Computed values

Calculations on NbTi₂Zr₂N₅ (C2/m) with PET-MAD-S 1.6 (machine-learned potential) yield an average volume per atom of 11 Å³ per atom. With PBE+D3, we obtain for the (010) surface of MgCuAl2 (Cmcm) (4.6 Å film) a WF of 3.7 eV. Calculations on TiHf₃CN₃ (P4mm) with DFT-PBE yield a DOS near EF (about ±0.4 eV) of 0.317 states/eV per atom. With DFT-PBEsol, we obtain for Ag5SbS4 (Cmc21) an average volume per atom of 20 Å³ per atom. Experiment gives it a volume of 20.87 Å³/atom (diffraction). Calculations on MoWTe₄ (Cm) with PET-MAD-S 1.6 (machine-learned potential) (remark: doubtful: it includes the strain energy of another functional's geometry) yield an enthalpy of formation of -0.2 eV per atom. Calculations on Zr2Au3In3 (P-4m2) with DFT-PBE yield an average volume per atom of 21 Å³ per atom. With DFT-PBE, we obtain for Pd_Pt in Sn₄Pt (Ccce) (Pd doping level: 25%) a ⟨d⟩ from the doped site to its 8 NNs of 2.835 Å. Calculations on the (010) surface of NbIrGe (Pnma) (7.8 Å film) with DFT-PBE yield a WF of 4.6 eV. Calculations on a sheet of Ga2SeS (P3m1) (3 layers) with PBEsol+D3(BJ) (remark: doubtful) yield an ionization potential (IP) of 5.1 eV. With PET-OMat-S (machine-learned potential), we obtain for CoFeB (Ima2) (remark: without LO-TO splitting) a highest optical phonon frequency at Γ of 532 cm^-1. Calculations on AlCrMo (I4mm) with DFT-PBE (remark: doubtful) yield an a-axis length of 3.098 Å, a c lattice constant of 8.861 Å, a mass per unit volume of 6.830 g/cm^3, an average nearest-neighbor distance of 2.570 Å and a minimum distance between any two atoms of 2.516 Å. With PBE0@PBE, we obtain for the (010) surface of monoclinic Ga2S3 (Cc) (9.5 Å film) an EA of 3.4 eV. With DFT-PBE, we obtain for P substituting for Se (site 2 of 4) in Cd2SSe (Pm) (1 in 8) a calculated maximum gap around the Fermi energy of 0.609 eV and a calculated energy gap between occupied and unoccupied states of 0.000 eV. With PET-OMAD-S (machine-learned potential), we obtain for PdPtCd4MgZn (Fmm2) an arithmetic mean of the Voigt and Reuss shear moduli of 40.36 GPa, an aggregate Young's modulus Y (VRH) of 106.6 GPa, a highest phonon frequency at q = 0 for the cell used in the calculation of 265.3 cm^-1 and an enthalpy of mixing ΔH_mix from the Pmm2 end members PdPtCd₄Zn₂ and PdPtCd₄Mg₂ of -4.447 meV/atom. With DFT (LDA), we obtain for V_Mo[0] (next to 3 S and 3 Se) in Mo₂SSe₃ (P3m1) (supercell size: 24 atoms, reference: pure elements) (remark: doubtful: it includes the strain energy of another functional's geometry) a formation energy E_f of 5.9 eV. Calculations on AlBP₂ (R3m) with DFT-PBEsol yield an a-axis length of 3.506 Å and a c lattice constant of 17.88 Å. Calculations on arsenic triiodide (R-3) with r2SCAN+D3(BJ) yield an elastic stiffness coefficient c44 of 6.93 GPa and a νH of 0.084. With PET-OMAD-S (machine-learned potential), we obtain for Ga_Al in C16 CuAl₂ (substitution level 1/16) a substitutional energy of 0.1 eV. With PET-OMAD-S (machine-learned potential), we obtain for Sn₂CuAu (P-3m1) an average volume per atom of 20 Å³ per atom. Calculations on an isolated sheet of bismuth telluride with DFT-PBEsol yield an EA of 4.5 eV. Calculations on HgCdSeTe (P3m1) with PBEsol+D3(BJ) (remark: doubtful: it includes the strain energy of another functional's geometry) yield an enthalpy of formation of -0.2 eV per atom. Calculations on W_Ti in titanium monosilicide (Cmmm) (substitution level 1/16) with MACE-MPA-0 (machine-learned potential) yield a substitutional energy of 1.4 eV. With PET-MAD-S 1.6 (machine-learned potential), we obtain for the Al₆Cu₂Ru(10-10) surface (P-3m1) (d_slab = 14.1 Å) an E_surf of 1.6 J/m^2. With DFT-PBEsol, we obtain for Br_Te[0] in Hg₃Te₂Br₂ (I2₁3) (28-atom supercell) a mean outward relaxation of the nearest neighbours around the defect of 0.252 Å and a max. displacement of host atoms of 0.489 Å. Calculations on a neutral O vacancy (site 6 of 6) in WMoO6 (Pm) (32-atom cell, from the pure elements) with rVV10 yield a formation energy E_f of 3.6 eV. Calculations on ZrPI (P3m1) with MACE-MPA-0+D3(BJ) (machine-learned potential) yield an average volume per atom of 28 Å³ per atom. Calculations on Sb_Mg in double perovskite barium magnesium tungstate (substitution level 1/4) with DFT-PBEsol (remark: doubtful) yield a calculated maximum gap around the Fermi energy of 0.442 eV. With GW (G0W0@PBE), we obtain for Tl₃SbS₄ (I-43m) a calculated E_gap of 2.3 eV. Calculations on an isolated sheet of MoW₂S₄Se₂ (Cm) (1L) with PBE+D3(BJ) (remark: doubtful) yield an ionization potential (IP) of 5.8 eV. Calculations on RuMo (R-3m) with DFT-PBE yield an a-axis length of 2.763 Å, a c lattice constant of 13.48 Å, a mass per unit volume of 11.02 g/cm^3, an average nearest-neighbor distance of 2.755 Å and a minimum distance between any two atoms of 2.755 Å. With DFT-r2SCAN, we obtain for V_Zn[0] in cubic double perovskite barium zinc tungstate (40-atom supercell) a mean outward relaxation of the nearest neighbours around the defect of 0.050 Å and a max. displacement of host atoms of 0.066 Å. Calculations on P_C in a sheet of carbon (P doping level: 12.5%) with DFT-HSE06 (remark: doubtful) yield a calculated maximum gap around the Fermi energy of 0.872 eV.